## YAlNAs (P3m1, trigonal)
GGA-PBEsol results
D_calc: 4.248 g/cc
⟨d_NN⟩: 2.117 Å
lattice constant a: 3.912 Å
unit cell dimension c: 6.042 Å
Y-site bond length averaged over the 3 nearest neighbours: 2.289 Å

## Cu3Ni (P-6m2, hexagonal)
GGA-PBEsol results
D_calc: 9.357 g/cc
⟨d_NN⟩: 2.489 Å
lattice constant a: 2.489 Å
unit cell dimension c: 8.245 Å
Cu-site bond length averaged over the 12 nearest neighbours: 2.505 Å

## Sc3PbSe4 (Pm-3m, cubic)
LAK results
remark: doubtful: it includes the strain energy of another functional's geometry
ΔE_mix vs. Fm-3m ScSe and Fm-3m PbSe: 181.9 meV/atom

## 1T-LiTiS2 (P-3m1)
GGA-PBEsol results
average volume per atom: 15.3 Å3/atom
experimental value: volume 16.03 Å³/atom (diffraction)

## rock-salt SrSe (Fm-3m), -3% biaxial strain in the (001) plane
GGA-PBEsol results
calculated E_g (direct): 2.431 eV
experimental value: unstrained SrSe (Fm-3m): smallest direct gap 4.47 eV (single crystal, optical spectra)

## zinc-blende boron phosphide (F-43m, cubic), uniaxial [110] strain of -0.5%
HSE06 results
calculated band-gap energy: 2.10 eV
experimental value: unstrained BP (F-43m): band gap 2.0 eV (300 K)

## WGeC2 (P-4m2, tetragonal)
MACE-MPA-0 (machine-learned potential) results
remark: without LO-TO splitting
highest optical phonon frequency at Γ: 578 cm⁻¹

## body-centered cubic potassium, -0.8% (110) biaxial strain
PBE+D3(BJ) results
density of states within about 0.2 eV of the Fermi energy: 0.724 states/eV per atom
mean carrier speed at the Fermi energy: 8.375 10⁵ m/s
isotropically averaged Drude plasma energy: 4.286 eV
direction-averaged ρλ: 21.28 10⁻¹⁶ Ω m²
strain-induced change in total energy: 0.240 meV/atom
mean in-plane normal stress in the tension-positive convention: -0.061 GPa
experimental value: unstrained K (bcc, Im-3m): plasma energy 3.72 eV (optical)

## B2 AuY
GGA-PBEsol results
density of states within about 0.2 eV of the Fermi energy: 0.607 states/eV per atom
mean carrier speed at the Fermi energy: 6.030 10⁵ m/s
isotropically averaged Drude plasma energy: 5.366 eV
direction-averaged ρλ: 11.90 10⁻¹⁶ Ω m²

## Hf2TiN3 (P-3m1, trigonal)
WC results
density of states within about 0.2 eV of the Fermi energy: 0.332 states/eV per atom

## In4SbAs3 (P-43m, cubic)
PET-OMAD-S (machine-learned potential) results
G_H: 24.69 GPa
E_VRH: 63.87 GPa
highest Γ-point phonon frequency of the simulation cell: 203.7 cm⁻¹
ΔE_mix vs. F-43m InAs and F-43m InSb: 14.29 meV/atom
Voigt-Reuss-Hill Poisson ratio ν_VRH: 0.293
empirically estimated Vickers hardness: 3.728 GPa

## wurtzite zinc sulfide, pressurized to 7.5 GPa
PBE+D3 results
hole effective mass (harmonic mean over directions): 0.451 m0
experimental value: ZnS (P63mc) at ambient pressure: hole mass 1.4 m_e (along c, top)

## YGaN2 (P3m1)
GGA-PBEsol results
effective mass of electrons: 0.14 m0

## wurtzite cadmium selenide
rSCAN results
total energy per atom referenced to the zinc-blende (B3) structure: 0.14 meV/atom

## rock-salt calcium sulfide, pressurized to 4 GPa
GGA-PBE results
remark: without LO-TO splitting
highest optical phonon frequency at Γ: 246 cm⁻¹
experimental value: CaS (Fm-3m) at ambient pressure: highest zone-centre phonon 229 cm⁻¹ (single crystal, infrared reflection)

## rhombohedral Al4C3 (R-3m), +0.75% uniaxial strain along [0001]
HSE06 results
calculated E_g (direct): 2.919 eV